Calculated properties

Compound	Symmetry	System	Functional	Remark	Result	observed
Cu7Ag	#225	-	GGA-PBEsol	-	B_0 156 GPa	-
Ir2SnPb7	#8	(001) plane strained biaxially by +0.5%	PET-OMat-S (machine-learned potential)	-	strain-induced change in total energy 0.401 meV/atom; avg. in-plane stress (+ = tension) 0.449 GPa	-
Ruddlesden-Popper Sr2TiO4	-	-	GGA-PBEsol	without LO-TO splitting	highest-frequency Γ mode without LO–TO splitting 557 cm⁻¹	highest zone-centre phonon 578 cm⁻¹ (powder, Raman)
ScGeIO6	P312	-	M05	doubtful: the cell's symmetry or starting geometry may have kept it from a lower structure	calculated E_g (direct) 3.902 eV; median of the optical transition energies 9.929 eV	-
In2Pt	#140	-	r²SCAN	-	crystal density 11.47 g/cm^3; average nearest-neighbor distance 2.833 Å; unit-cell edge length a 6.648 Å; length of lattice vector c 5.565 Å; average Pt-site bond length (10 nearest neighbors) 2.843 Å	In2Pt (damiaoite, Fm-3m): density 10.94 g/cm³
ordered VSe1.75S0.25	#156	ferromagnetic order	rVV10	-	volume per atom 21 Å³ per atom	-
CaAsP	#33	-	GGA-PBEsol	-	m_h* (harmonic average over directions) 1.519 m₀	-
C4S6	P21/c	-3% biaxial strain in the (010) plane	DD-RSH-CAM	-	calculated E_g (direct) 3.263 eV	-
KLiAgF6	#163	-	WC	doubtful: the average over energy may be far from the value at the Fermi level itself, and can even change the other way	electronic density of states near the Fermi level (within about 0.4 eV) 0.607 states/eV per atom	-
Sn2Ge3C	#8	-	SevenNet-0 (machine-learned potential)	doubtful: it relaxed to a cell whose proportions differ from the given one's by over 8%	B_0 58 GPa	-
LuZr8	#191	-	GGA-PBEsol	-	formation enthalpy 0.0 eV atom⁻¹	-
gamma-InSe	R3m	+2.4% biaxial strain in the (10-10) plane, other dimensions held	evGW0@r2SCAN	-	calculated energy gap 1.4 eV	unstrained InSe (γ, R3m): band gap 1.25 eV (single crystal, 298 K, PL peak energy, exfoliated multilayer flake about 20 nm thick, photoluminescence)